[r²SCAN] Zr32ON40 in C2/m, no spin: formation energy = -1.9 eV/atom
[r²SCAN+rVV10] Sr2AlNbO6 in Fm-3m, (100) surface: surface energy = 1.6 J/m2
[r²SCAN+rVV10] CaMg4Zn2 in No. 65: density = 2.87 g/cm³, energy above competing phases = 21 meV/atom, cohesive energy = 1.95 eV/atom, states at Fermi level = 0.44 per eV per atom
[r²SCAN+rVV10] ordered Mg0.5Hg0.5Te in No. 122, neutral vacant Mg site, Mg-rich: formation energy = 3.4 eV
[r²SCAN+rVV10] Cu16Cd8Sn7RuTe16S16 in No. 42: shear modulus = 21 GPa, Young's modulus = 58 GPa
[r²SCAN+rVV10] Sr2NiH5 in No. 107: density = 3.90 g/cm³, energy above competing phases = 24 meV/atom, cohesive energy = 3.11 eV/atom
[r²SCAN] terbium diselenide in No. 129: volume = 23 Å³/atom
[r²SCAN] Ca2Rh3Ge5(101) surface in No. 72: work function = 4.0 eV
[r²SCAN+rVV10] pilsenite (Bi4Te3) in R-3m: energy of the cheapest swap of two unlike atoms = 0.04 eV
[r²SCAN] Ta3Co5 in No. 166: magnetic moment = 1.0 μB/atom
[r²SCAN] Al7C3N3 in No. 186: shear modulus = 114 GPa, Young's modulus = 282 GPa
[r²SCAN+rVV10] Bi8Se3 in No. 166: volume = 32 Å³/atom
[r²SCAN] Cu10Hg3Zn2Sn5S20(116) surface in No. 5 (remark: may be polar): surface energy = 0.5 J/m2
[r²SCAN] Ni5Cu2Sb in No. 139: formation energy = 0.0 eV/atom
[r²SCAN+rVV10] MgZn3Se4 in I-42m: density = 4.77 g/cm³, energy above competing phases = 16 meV/atom, cohesive energy = 3.17 eV/atom
[an estimate of Ce³⁺'s light (PBEsol ΔSCF and a learned potential's force constants)] calcite-type strontium carbonate in No. 167: estimated Stokes shift of Ce³⁺ = 0.19 eV, estimated width of each of Ce³⁺'s two emission bands at 300 K = 182 meV
[r²SCAN] Ru7B3 in No. 186, N at an interstitial site: binding energy of one added N atom = -1.76 eV, volume that one added N atom takes up = 9.6 Å³, change of the cell's net moment with one N atom added = 0.00 μB
[r²SCAN] Ba5Al2Si2 in No. 71, no spin: density = 3.85 g/cm³, cohesive energy = 3.29 eV/atom, states at Fermi level = 0.759 per eV per atom
[r²SCAN] Nb32CN39 in I4/m, no spin: volume = 11 Å³/atom
[r²SCAN] Pd3P in Pnma, no spin: volume = 15 Å³/atom [experimental value: Pd3P (Pnma): volume 14.35 Å³/atom (diffraction)]
[r²SCAN+U] K2MnV2O7 in No. 113, neutral vacant vanadium site: change of the net moment by a vacancy = 1 μB
[r²SCAN] Cu2Ga2TeS3 in No. 5: bulk modulus = 75 GPa
[derived from HSE06, and from the study of doping limits (r²SCAN+rVV10, against HSE06's band edges)] In5SnSb3Te in P1: span between the two doping limits = 0.29 eV
[r²SCAN] Cu3BeSe4 in I-42m: shear modulus = 21 GPa, Young's modulus = 58 GPa